First-principles data

Crystal & Symmetry & Functional & Remark & Cell volume per atom [Å^3/atom] & expt. \\
\hline
CaIrGa3 & I4mm & PET-MAD-S 1.6 (machine-learned potential) & - & 19.4 & - \\
Pd5S & P-1 & HSE06 & - & 14.8 & - \\
SrMg2Au4Al & R-3m & PBEsol & - & 20.2 & - \\
AgInS2 & Pmn2_1 & r2SCAN+D4 & - & 24.6 & AgInS2 (R-3m): volume 19.76 Å³/atom (diffraction) \\
Hf2CuNi5 & Pmm2 & PBEsol & - & 12.7 & - \\
Fe2Co2Ge & R-3m & MACE-MPA-0 (machine-learned potential) & - & 11.8 & - \\
WSiO4 & I-4m2 & CHGNet 0.3.0 (machine-learned potential) & - & 11.7 & - \\
TiV2 & P6_3/mmc & MEAM (force field) & - & 14.9 & - \\
ZnCN2 & I-42d & HSE06 & - & 13.5 & volume 13.16 Å³/atom (293 K, diffraction) \\
CsRhSeS & R3m & HSE06 & - & 23.7 & - \\
Au2ZnAl2 & Pmmn & PET-OMat-S (machine-learned potential) & - & 17.7 & - \\
SrSb2 & P2_1/m & r2SCAN & - & 32.6 & - \\
Fe3PtNi2 & Cmmm & PBEsol & - & 11.7 & - \\
AlZn2SbO6 & R3 & SevenNet-l3i5+D3(BJ) (machine-learned potential) & - & 10.2 & - \\
Ti6Ta2Mo & P-3 & EAM (force field) & doubtful & 17.6 & - \\
MnNi6In & P4/mmm & r2SCAN & - & 11.9 & - \\